formula	symmetry	method	E_f [eV/atom]	experiment
rhombohedral thorium(IV) nitride	#166	BEEF-vdW	-1.6	formation enthalpy -1315 kJ/mol (298.15 K, National Bureau of Standards evaluation of thermochemical measurements)